Relaxed structures from a DFT study of interstitial Fe in ZrO2 (Pca21)

They can include metastable forms and reference structures, such as a clean host or a free molecule. Learned potentials proposed many of the starting structures, and made any amorphous part.

A periodic cell (FeO128Zr64, charge -2), relaxed in r2SCAN:
193
Lattice="0 10.1442 10.1948 0 10.1442 -10.1948 -10.5722 10.1442 0" pbc="T T T"
O -6.476 15.451 -9.005
O -1.209 10.335 -8.921
O -9.143 20.104 -8.919
O -1.929 13.039 -8.373
O -7.183 18.11 -8.396
Zr -0.152 8.954 -7.661
Zr -8.046 16.36 -7.653
Zr -2.807 11.348 -7.648
Zr -5.632 14.046 -7.606
O -1.408 10.327 -6.37
O -4.025 15.007 -6.393
O -9.345 20.087 -6.376
O -6.576 15.594 -6.309
O -0.697 7.94 -5.814
O -3.312 12.293 -5.782
O -0.704 13.027 -5.839
O -8.638 17.387 -5.804
O -3.343 17.412 -5.84
O -5.961 18.165 -5.788
O -8.642 22.473 -5.843
O -5.926 13.028 -5.747
Zr -7.734 13.974 -5.175
Zr -2.461 8.956 -5.114
Zr -5.089 11.298 -5.079
Zr -2.486 14.038 -5.13
Zr -10.386 16.375 -5.119
Zr -5.088 16.402 -5.104
Zr -7.753 19.094 -5.105
Zr -10.409 21.466 -5.123
O -9.165 15.001 -3.865
O -9.154 25.159 -3.862
O -1.222 5.259 -3.832
O -3.846 9.944 -3.817
O -6.503 10.315 -3.807
O -1.206 10.329 -3.825
O -3.86 15.025 -3.828
O -6.508 15.386 -3.817
O -1.222 15.394 -3.839
O -9.143 20.096 -3.825
O -3.87 20.093 -3.812
O -6.501 20.481 -3.811
O -1.929 7.962 -3.276
O -1.944 13.026 -3.274
O -9.872 17.386 -3.288
O -7.229 18.094 -3.271
O -1.94 18.084 -3.281
O -9.874 22.475 -3.31
O -7.227 23.17 -3.329
O -4.574 12.311 -3.246
O -7.215 13.019 -3.207
O -4.582 17.411 -3.237
Zr -0.167 3.886 -2.558
Zr -2.793 6.26 -2.575
Zr -0.149 8.957 -2.562
Zr -8.11 11.323 -2.578
Zr -2.795 11.327 -2.552
Zr -5.465 14.019 -2.565
Zr -0.165 14.024 -2.573
Zr -8.088 16.372 -2.588
Zr -2.811 16.398 -2.557
Zr -8.093 21.48 -2.566
Zr -5.447 8.954 -2.547
Zr -5.459 19.111 -2.531
O -1.417 5.269 -1.285
O -4.067 9.958 -1.275
O -6.721 10.34 -1.273
O -1.417 10.332 -1.274
O -9.348 15.024 -1.297
O -4.072 15.03 -1.284
O -6.714 15.405 -1.281
O -1.43 15.405 -1.29
O -9.361 20.108 -1.277
O -6.751 20.48 -1.252
O -9.369 25.203 -1.341
O -4.112 20.134 -1.247
O -5.977 23.165 -0.878
O -3.328 7.279 -0.759
O -8.686 22.52 -0.807
O -8.647 27.571 -0.768
O -0.705 2.898 -0.711
O -5.983 7.973 -0.732
O -0.695 7.959 -0.731
O -8.626 12.323 -0.709
O -3.355 12.328 -0.729
O -5.977 13.045 -0.693
O -0.721 13.035 -0.726
O -8.635 17.404 -0.74
O -3.354 17.41 -0.718
O -6.003 18.096 -0.721
O -0.724 18.107 -0.711
O -3.358 22.485 -0.711
Zr -7.736 24.197 -0.088
Zr -2.491 3.901 -0.009
Zr -5.1 6.255 -0.043
Zr -7.762 8.956 -0.003
Zr -2.471 8.963 -0.01
Zr -10.412 11.334 -0.013
Zr -5.13 11.324 -0.012
Zr -7.766 14.026 -0.019
Zr -2.5 14.039 -0.037
Zr -10.397 16.402 -0.024
Zr -5.136 16.395 -0.025
Zr -7.781 19.11 0.023
Zr -2.5 19.121 0.006
Zr -10.382 21.479 -0.007
Zr -10.407 26.55 -0.021
Zr -5.177 21.533 0.062
O -3.845 4.922 1.232
O -9.197 25.218 1.18
O -1.207 5.265 1.262
O -3.86 9.952 1.267
O -6.502 10.347 1.277
O -1.217 10.352 1.278
O -9.148 15.026 1.253
O -3.886 15.013 1.261
O -6.51 15.404 1.26
O -1.286 15.439 1.256
O -9.164 20.113 1.277
O -3.847 20.111 1.292
O -6.466 20.387 1.29
O -7.057 22.933 1.472
O -4.553 7.28 1.803
O -1.922 7.957 1.806
O -9.864 12.331 1.82
O -4.59 12.316 1.827
O -7.23 13.036 1.826
O -1.978 13.004 1.787
O -9.86 17.403 1.814
O -4.581 17.392 1.81
O -7.224 18.076 1.836
O -1.949 18.115 1.842
O -9.822 22.523 1.827
O -9.858 27.563 1.808
O -4.554 22.491 1.859
Fe -8.38 23.894 2.428
Zr -0.161 3.889 2.523
Zr -2.81 6.237 2.521
Zr -5.455 8.949 2.54
Zr -0.158 8.964 2.527
Zr -8.089 11.323 2.532
Zr -2.817 11.303 2.537
Zr -5.449 14.027 2.521
Zr -0.302 14.034 2.547
Zr -8.092 16.389 2.533
Zr -2.825 16.403 2.523
Zr -5.431 19.092 2.551
Zr -8.076 21.474 2.708
O -9.3 25.085 3.738
O -1.408 5.265 3.807
O -4.059 9.962 3.822
O -6.715 10.35 3.825
O -1.426 10.322 3.825
O -9.353 15.022 3.799
O -4.067 15.023 3.806
O -6.705 15.394 3.794
O -1.437 15.415 3.836
O -9.359 20.041 3.847
O -4.04 20.078 3.831
O -6.646 20.453 3.867
O -0.709 7.953 4.368
O -3.346 12.333 4.356
O -5.986 13.024 4.356
O -0.699 13.019 4.387
O -8.628 17.38 4.386
O -3.351 17.406 4.362
O -6.002 18.078 4.372
O -8.582 22.236 4.735
Zr -2.483 8.957 5.093
Zr -5.126 11.32 5.083
Zr -7.77 14.029 5.057
Zr -2.491 14.02 5.1
Zr -10.418 16.393 5.073
Zr -5.121 16.397 5.07
Zr -7.769 19.095 5.104
Zr -10.427 21.434 5.144
O -3.857 15.041 6.345
O -6.516 15.408 6.323
O -1.247 10.311 6.397
O -9.182 20.028 6.41
O -4.563 12.348 6.871
O -1.956 13.031 6.929
O -9.89 17.386 6.913
O -4.58 17.4 6.909
O -7.221 18.094 6.918
O -9.936 22.418 7.027
Zr -5.445 14.046 7.579
Zr -8.11 16.395 7.601
Zr -0.171 8.945 7.66
Zr -2.834 11.326 7.66
O -1.448 10.334 8.931
O -4.053 15.03 8.878
O -6.684 15.443 8.855
O -9.371 20.101 8.937

A periodic cell (FeO128Zr64, charge -1, atomic moments summing to 1.1 μB), relaxed in r2SCAN with forces of up to 0.15 eV/Å left:
193
Lattice="0 10.1442 10.1948 0 10.1442 -10.1948 -10.5722 10.1442 0" pbc="T T T"
O -1.256 10.351 -8.924
O -3.867 15.032 -8.921
O -6.504 15.407 -8.926
O -9.276 19.897 -8.832
O -7.217 18.087 -8.356
O -1.961 13.055 -8.34
Zr -2.8 11.321 -7.663
Zr -5.445 14.035 -7.666
Zr -0.207 8.936 -7.64
Zr -8.1 16.401 -7.648
O -1.436 10.321 -6.363
O -4.07 15.028 -6.372
O -6.71 15.4 -6.375
O -9.377 20.092 -6.327
O -0.72 7.935 -5.787
O -3.344 12.331 -5.821
O -5.987 13.024 -5.85
O -0.715 13.035 -5.81
O -8.628 17.396 -5.805
O -3.35 17.403 -5.826
O -5.988 18.097 -5.816
O -8.657 22.498 -5.795
Zr -2.487 8.95 -5.097
Zr -5.118 11.333 -5.118
Zr -7.762 14.027 -5.112
Zr -2.484 14.03 -5.102
Zr -10.402 16.382 -5.092
Zr -5.125 16.392 -5.103
Zr -7.77 19.108 -5.101
Zr -10.407 21.484 -5.094
O -6.493 10.315 -3.858
O -1.19 5.239 -3.801
O -3.86 9.957 -3.832
O -1.214 10.327 -3.822
O -9.122 15.023 -3.807
O -3.858 15.03 -3.821
O -6.498 15.398 -3.829
O -1.216 15.406 -3.819
O -9.138 20.108 -3.807
O -3.857 20.098 -3.82
O -6.497 20.48 -3.821
O -9.139 25.178 -3.811
O -1.934 7.958 -3.255
O -4.559 12.332 -3.284
O -7.181 12.997 -3.33
O -1.917 13.027 -3.284
O -9.857 17.419 -3.282
O -4.58 17.405 -3.275
O -7.215 18.111 -3.269
O -1.935 18.096 -3.283
O -9.864 22.476 -3.254
O -7.218 23.176 -3.272
Zr -5.45 8.959 -2.554
Zr -0.146 8.973 -2.561
Zr -8.107 11.315 -2.628
Zr -2.781 11.322 -2.581
Zr -5.452 14.022 -2.554
Zr -0.152 14.042 -2.551
Zr -8.094 16.418 -2.562
Zr -2.804 16.402 -2.557
Zr -5.439 19.111 -2.556
Zr -8.082 21.477 -2.553
Zr -0.133 3.848 -2.511
Zr -2.793 6.248 -2.543
O -1.433 5.255 -1.259
O -4 9.915 -1.293
O -1.396 10.349 -1.277
O -6.676 10.351 -1.316
O -4.058 15.03 -1.276
O -9.383 15.115 -1.273
O -6.684 15.448 -1.297
O -1.417 15.416 -1.275
O -9.344 20.105 -1.273
O -4.062 20.107 -1.276
O -6.703 20.484 -1.278
O -9.349 25.177 -1.266
O -8.744 12.533 -0.987
O -3.304 12.361 -0.778
O -0.716 2.872 -0.696
O -3.339 7.25 -0.71
O -5.999 7.96 -0.735
O -0.698 7.969 -0.733
O -5.994 13.039 -0.722
O -0.686 13.047 -0.72
O -8.628 17.422 -0.714
O -3.349 17.414 -0.736
O -5.982 18.121 -0.715
O -0.713 18.1 -0.725
O -8.626 22.477 -0.723
O -3.354 22.477 -0.729
O -5.99 23.176 -0.731
O -8.663 27.562 -0.731
Zr -2.473 3.875 0
Zr -5.129 6.266 -0.011
Zr -7.784 9.01 0.017
Zr -2.458 8.957 -0.017
Zr -4.971 11.313 0.005
Zr -2.464 14.053 -0.014
Zr -7.792 14.171 0.007
Zr -10.43 16.421 0.005
Zr -5.107 16.418 -0.019
Zr -7.763 19.115 -0.009
Zr -2.469 19.13 -0.015
Zr -10.403 21.48 -0.012
Zr -5.122 21.476 -0.013
Zr -7.762 24.183 -0.012
Zr -10.401 26.559 0.006
Zr -10.277 11.319 0.055
Fe -7.384 11.745 0.151
O -1.227 5.271 1.284
O -3.818 9.941 1.296
O -6.492 10.328 1.267
O -1.204 10.332 1.272
O -9.179 15.047 1.305
O -3.869 15.025 1.27
O -1.23 15.397 1.275
O -6.513 15.456 1.277
O -9.143 20.108 1.265
O -3.873 20.096 1.268
O -6.5 20.483 1.267
O -9.141 25.153 1.276
O -4.577 7.263 1.827
O -1.92 7.944 1.812
O -4.537 12.337 1.832
O -7.208 13.041 1.838
O -1.925 13.021 1.804
O -9.856 17.42 1.825
O -4.578 17.401 1.823
O -7.23 18.122 1.838
O -1.95 18.088 1.814
O -9.862 22.476 1.823
O -4.575 22.476 1.814
O -7.213 23.172 1.809
O -9.914 12.32 1.881
O -9.905 27.469 1.881
Zr -2.808 6.254 2.535
Zr -0.157 8.963 2.536
Zr -5.458 14.031 2.535
Zr -0.158 14.034 2.533
Zr -2.812 16.389 2.543
Zr -5.44 19.108 2.53
Zr -8.082 21.475 2.527
Zr -0.181 3.903 2.562
Zr -5.45 8.955 2.555
Zr -8.162 11.278 2.552
Zr -2.779 11.335 2.56
Zr -8.091 16.422 2.56
O -1.431 5.263 3.831
O -4.065 9.957 3.83
O -6.708 10.322 3.828
O -1.421 10.316 3.818
O -9.36 15.038 3.839
O -4.066 15.021 3.827
O -6.71 15.403 3.823
O -1.426 15.399 3.832
O -9.342 20.094 3.803
O -4.069 20.1 3.816
O -6.703 20.475 3.806
O -9.355 25.155 3.834
O -0.722 13.009 4.336
O -8.627 22.469 4.348
O -0.704 7.953 4.367
O -3.337 12.325 4.389
O -5.986 13.03 4.373
O -8.635 17.404 4.377
O -3.352 17.401 4.369
O -5.988 18.088 4.357
Zr -2.481 8.954 5.093
Zr -5.125 11.329 5.091
Zr -7.764 14.035 5.095
Zr -2.467 14.027 5.105
Zr -10.414 16.406 5.104
Zr -5.12 16.395 5.093
Zr -7.749 19.102 5.07
Zr -10.41 21.465 5.055
O -9.153 20.083 6.338
O -1.215 10.332 6.356
O -3.846 15.031 6.374
O -6.491 15.404 6.374
O -9.867 22.485 6.822
O -4.573 12.336 6.919
O -1.924 13.026 6.934
O -9.869 17.407 6.923
O -4.569 17.407 6.921
O -7.213 18.093 6.898
Zr -0.166 8.973 7.639
Zr -2.789 11.322 7.643
Zr -5.441 14.034 7.64
Zr -8.094 16.419 7.655
O -1.42 10.317 8.904
O -4.073 15.031 8.921
O -6.71 15.41 8.92
O -9.34 20.104 8.885

A periodic cell (FeO128Zr64, charge +1, atomic moments summing to 2.9 μB), relaxed in r2SCAN with forces of up to 0.14 eV/Å left:
193
Lattice="0 10.1442 10.1948 0 10.1442 -10.1948 -10.5722 10.1442 0" pbc="T T T"
O -1.206 10.332 -8.908
O -3.858 15.039 -8.915
O -6.497 15.411 -8.92
O -1.937 13.032 -8.376
O -7.199 18.08 -8.367
Zr -5.444 14.039 -7.651
Zr -0.164 8.957 -7.643
Zr -2.803 11.339 -7.642
Zr -8.087 16.388 -7.646
O -1.432 10.335 -6.358
O -4.065 15.035 -6.367
O -6.71 15.406 -6.368
O -9.376 20.114 -6.341
O -0.71 7.954 -5.833
O -3.355 12.337 -5.816
O -5.992 13.032 -5.827
O -0.721 13.034 -5.826
O -8.637 17.411 -5.824
O -3.351 17.416 -5.824
O -5.992 18.09 -5.815
O -8.676 22.509 -5.764
Zr -2.487 8.957 -5.104
Zr -5.124 11.337 -5.104
Zr -7.764 14.034 -5.104
Zr -2.483 14.041 -5.102
Zr -10.414 16.4 -5.105
Zr -5.12 16.394 -5.096
Zr -7.764 19.093 -5.071
Zr -10.441 21.494 -5.07
O -1.201 5.26 -3.813
O -3.866 9.961 -3.826
O -6.513 10.338 -3.815
O -1.225 10.331 -3.816
O -9.142 15.036 -3.818
O -3.864 15.027 -3.815
O -6.503 15.403 -3.822
O -1.224 15.409 -3.817
O -9.144 20.115 -3.81
O -3.852 20.111 -3.81
O -6.493 20.487 -3.804
O -9.148 25.176 -3.821
O -1.922 7.961 -3.274
O -4.573 12.334 -3.266
O -7.206 13.026 -3.289
O -1.922 13.023 -3.289
O -9.85 17.433 -3.294
O -4.574 17.413 -3.269
O -7.208 18.117 -3.265
O -1.93 18.106 -3.263
O -7.213 23.185 -3.281
O -9.875 22.475 -3.241
Zr -2.792 6.265 -2.553
Zr -5.442 8.958 -2.557
Zr -0.147 8.982 -2.553
Zr -8.121 11.327 -2.644
Zr -2.786 11.325 -2.578
Zr -5.444 14.027 -2.555
Zr -8.101 16.433 -2.578
Zr -2.806 16.403 -2.561
Zr -0.153 3.886 -2.547
Zr -0.159 14.04 -2.547
Zr -5.43 19.123 -2.542
Zr -8.08 21.485 -2.55
O -1.419 5.272 -1.27
O -4.024 9.933 -1.278
O -1.406 10.354 -1.27
O -4.067 15.032 -1.267
O -9.362 15.098 -1.28
O -1.419 15.424 -1.269
O -6.68 15.468 -1.297
O -9.341 20.111 -1.267
O -4.058 20.113 -1.265
O -6.702 20.494 -1.266
O -9.349 25.18 -1.274
O -6.728 10.359 -1.25
O -8.755 12.507 -0.864
O -3.318 12.372 -0.768
O -8.648 27.549 -0.752
O -0.733 2.89 -0.733
O -3.335 7.259 -0.718
O -5.984 7.954 -0.735
O -0.691 7.975 -0.734
O -6.043 13.023 -0.698
O -0.694 13.055 -0.712
O -8.621 17.419 -0.719
O -3.335 17.414 -0.727
O -5.972 18.131 -0.707
O -0.695 18.119 -0.712
O -8.625 22.487 -0.72
O -3.356 22.492 -0.729
O -5.99 23.185 -0.726
Zr -2.485 3.9 -0.007
Zr -5.109 6.251 -0.004
Zr -7.756 8.873 0.021
Zr -2.449 8.956 -0.006
Zr -10.452 11.346 0.009
Zr -4.945 11.323 0.02
Zr -2.465 14.065 -0.003
Zr -7.775 14.236 -0.037
Zr -10.425 16.433 0.005
Zr -5.092 16.438 -0.009
Zr -7.757 19.121 -0.002
Zr -2.476 19.116 0.004
Zr -10.399 21.486 -0.004
Zr -5.117 21.486 -0.002
Zr -7.761 24.189 -0.007
Zr -10.413 26.548 -0.01
Fe -7.451 11.641 0.228
O -1.214 5.264 1.279
O -9.09 10 1.283
O -3.789 9.968 1.3
O -6.428 10.296 1.291
O -1.187 10.339 1.286
O -3.859 15.043 1.28
O -9.148 15.065 1.284
O -6.506 15.435 1.268
O -1.213 15.42 1.28
O -9.13 20.116 1.276
O -3.849 20.114 1.282
O -6.493 20.491 1.282
O -9.148 25.185 1.275
O -4.561 7.276 1.816
O -1.909 7.947 1.813
O -9.879 12.346 1.835
O -4.531 12.355 1.824
O -7.233 13.01 1.783
O -1.922 13.037 1.811
O -9.853 17.425 1.826
O -4.564 17.42 1.824
O -7.217 18.118 1.838
O -1.927 18.103 1.829
O -9.852 22.487 1.829
O -4.575 22.486 1.828
O -7.217 23.185 1.823
O -9.838 27.58 1.803
Zr -2.797 6.262 2.546
Zr -0.148 8.971 2.546
Zr -5.442 14.042 2.534
Zr -0.157 14.035 2.541
Zr -5.439 19.122 2.54
Zr -8.078 21.481 2.545
Zr -0.165 3.895 2.55
Zr -5.417 8.947 2.577
Zr -2.761 11.347 2.576
Zr -8.091 16.437 2.567
Zr -2.798 16.406 2.551
Zr -8.12 11.326 2.697
O -1.426 5.267 3.829
O -4.062 9.97 3.839
O -1.417 10.325 3.838
O -9.353 15.038 3.829
O -4.072 15.023 3.823
O -6.7 15.406 3.815
O -1.422 15.407 3.83
O -9.342 20.101 3.819
O -4.069 20.106 3.829
O -6.701 20.482 3.83
O -9.353 25.176 3.826
O -6.708 10.311 3.862
O -6.022 13.002 4.324
O -0.72 13.018 4.347
O -0.705 7.957 4.375
O -3.347 12.34 4.39
O -8.634 17.405 4.386
O -3.349 17.404 4.373
O -5.992 18.098 4.367
O -8.631 22.475 4.377
Zr -2.475 8.957 5.109
Zr -5.119 11.335 5.105
Zr -2.474 14.042 5.1
Zr -7.759 14.063 5.099
Zr -10.421 16.404 5.099
Zr -5.113 16.405 5.09
Zr -7.754 19.105 5.082
Zr -10.416 21.47 5.071
O -1.21 10.339 6.385
O -3.854 15.043 6.375
O -6.501 15.411 6.366
O -9.155 20.089 6.356
O -4.569 12.349 6.917
O -1.922 13.037 6.921
O -9.865 17.41 6.925
O -4.572 17.421 6.919
O -7.215 18.105 6.92
O -9.862 22.488 6.866
Zr -2.797 11.342 7.647
Zr -5.441 14.041 7.647
Zr -8.092 16.4 7.628
Zr -0.156 8.966 7.654
O -1.428 10.344 8.936
O -4.063 15.037 8.923
O -6.707 15.417 8.917
O -9.357 20.162 8.922

A periodic cell (FeO128Zr64, charge +3, atomic moments summing to 1 μB), relaxed in r2SCAN:
193
Lattice="0 10.1442 10.1948 0 10.1442 -10.1948 -10.5722 10.1442 0" pbc="T T T"
O -1.084 10.253 -8.871
O -3.852 15.037 -8.919
O -6.488 15.427 -8.911
O -1.927 12.994 -8.408
O -7.177 18.125 -8.377
Zr -5.44 14.033 -7.65
Zr -2.8 11.342 -7.61
Zr -8.065 16.402 -7.647
Zr -0.229 8.861 -7.525
O -4.066 15.033 -6.366
O -6.716 15.405 -6.367
O -9.387 20.148 -6.438
O -1.477 10.297 -6.321
O -6.717 20.405 -6.35
O -8.691 17.438 -5.879
O -0.756 7.909 -5.794
O -3.377 12.332 -5.811
O -5.995 13.028 -5.819
O -0.756 13.012 -5.835
O -3.36 17.42 -5.839
O -6 18.065 -5.848
O -8.726 22.524 -5.681
Zr -2.537 8.937 -5.065
Zr -5.138 11.33 -5.089
Zr -7.758 14.021 -5.105
Zr -2.49 14.037 -5.096
Zr -10.405 16.353 -5.085
Zr -5.121 16.394 -5.1
Zr -7.768 19.068 -5.089
Zr -10.484 21.474 -5.07
O -9.157 20.092 -3.854
O -1.214 5.253 -3.808
O -3.882 9.954 -3.811
O -6.518 10.325 -3.772
O -1.237 10.307 -3.805
O -9.146 15.023 -3.822
O -3.879 15.007 -3.806
O -6.501 15.388 -3.826
O -1.232 15.395 -3.812
O -3.863 20.101 -3.812
O -6.501 20.471 -3.821
O -9.157 25.159 -3.812
O -1.932 7.95 -3.251
O -7.203 13.015 -3.27
O -1.915 13.004 -3.303
O -9.841 17.409 -3.296
O -4.571 17.402 -3.276
O -7.201 18.091 -3.299
O -1.938 18.091 -3.272
O -7.194 23.162 -3.308
O -4.571 12.321 -3.248
O -9.891 22.441 -3.225
Zr -8.129 11.309 -2.651
Zr -0.167 3.886 -2.553
Zr -5.432 8.924 -2.556
Zr -0.14 8.963 -2.557
Zr -2.765 11.312 -2.585
Zr -5.432 14.025 -2.58
Zr -8.089 16.422 -2.577
Zr -2.808 16.396 -2.557
Zr -8.083 21.467 -2.566
Zr -2.79 6.25 -2.541
Zr -0.157 14.016 -2.54
Zr -5.427 19.117 -2.546
O -1.411 5.256 -1.267
O -4.013 9.92 -1.276
O -1.393 10.341 -1.264
O -4.076 14.998 -1.255
O -9.348 15.053 -1.281
O -6.658 15.421 -1.302
O -1.416 15.415 -1.269
O -9.325 20.088 -1.283
O -4.058 20.1 -1.258
O -6.695 20.481 -1.273
O -9.344 25.17 -1.271
O -6.823 10.408 -1.172
O -8.623 12.433 -0.756
O -3.266 12.383 -0.789
O -8.653 27.533 -0.79
O -0.668 2.889 -0.723
O -3.338 7.258 -0.727
O -5.99 7.977 -0.735
O -0.668 7.954 -0.735
O -0.674 13.052 -0.704
O -8.603 17.385 -0.723
O -3.338 17.402 -0.727
O -5.978 18.102 -0.73
O -0.717 18.09 -0.74
O -8.606 22.482 -0.739
O -3.35 22.497 -0.747
O -5.98 23.18 -0.72
O -6.096 12.889 -0.617
Zr -2.476 3.889 -0.003
Zr -5.099 6.245 -0.007
Zr -7.766 8.811 0.023
Zr -2.413 8.93 0
Zr -4.811 11.32 0.022
Zr -2.433 14.073 0.008
Zr -7.788 14.269 -0.046
Zr -10.413 16.417 0.013
Zr -5.083 16.43 -0.005
Zr -7.748 19.11 -0.006
Zr -2.459 19.098 0.01
Zr -10.374 21.477 -0.01
Zr -5.105 21.479 0.007
Zr -7.759 24.178 -0.001
Zr -10.41 26.543 -0.026
Zr -10.444 11.346 0.051
Fe -7.334 11.584 0.242
O -8.69 10.397 1.09
O -1.211 5.252 1.281
O -3.702 9.988 1.307
O -1.138 10.332 1.298
O -6.25 10.381 1.253
O -3.833 15.046 1.284
O -9.13 15.06 1.292
O -6.495 15.377 1.271
O -1.181 15.428 1.294
O -9.101 20.114 1.276
O -3.799 20.122 1.296
O -6.469 20.472 1.286
O -9.132 25.23 1.283
O -7.276 12.907 1.611
O -9.752 27.725 1.689
O -4.543 7.289 1.793
O -1.885 7.93 1.808
O -4.464 12.395 1.797
O -1.887 13.037 1.81
O -9.838 17.416 1.823
O -4.566 17.408 1.824
O -7.2 18.095 1.827
O -1.933 18.064 1.84
O -9.821 22.499 1.815
O -4.567 22.482 1.834
O -7.208 23.186 1.827
O -9.89 12.36 1.911
Zr -2.79 6.259 2.545
Zr -5.404 14.04 2.524
Zr -0.137 14.026 2.544
Zr -5.43 19.109 2.55
Zr -8.068 21.477 2.548
Zr -0.173 3.898 2.563
Zr -5.387 8.949 2.57
Zr -0.13 8.961 2.55
Zr -2.716 11.357 2.598
Zr -8.085 16.437 2.578
Zr -2.799 16.382 2.56
Zr -8.072 11.448 2.844
O -1.434 5.261 3.838
O -4.064 9.977 3.839
O -9.35 15.025 3.84
O -4.085 14.99 3.824
O -6.688 15.38 3.817
O -1.423 15.387 3.843
O -9.339 20.1 3.823
O -4.091 20.096 3.848
O -6.707 20.475 3.849
O -9.34 25.179 3.823
O -1.409 10.316 3.856
O -6.153 12.882 4.154
O -0.705 7.948 4.377
O -3.381 12.356 4.381
O -0.727 12.998 4.35
O -8.635 17.396 4.387
O -3.366 17.38 4.374
O -6.003 18.085 4.368
O -8.64 22.469 4.391
Zr -2.474 8.944 5.115
Zr -5.12 11.32 5.102
Zr -2.477 14.026 5.114
Zr -7.757 14.089 5.126
Zr -10.431 16.4 5.109
Zr -5.124 16.394 5.084
Zr -7.758 19.093 5.09
Zr -10.417 21.457 5.085
O -1.214 10.335 6.401
O -3.858 15.043 6.375
O -6.5 15.395 6.367
O -9.16 20.08 6.355
O -4.569 12.351 6.885
O -1.921 13.026 6.927
O -9.863 17.402 6.921
O -4.569 17.426 6.904
O -7.208 18.097 6.93
O -9.854 22.479 6.916
Zr -2.799 11.319 7.65
Zr -8.093 16.385 7.622
Zr -0.161 8.959 7.662
Zr -5.436 14.027 7.663
O -4.056 15.034 8.924
O -6.703 15.413 8.922
O -9.401 20.144 8.926
O -1.443 10.347 8.967
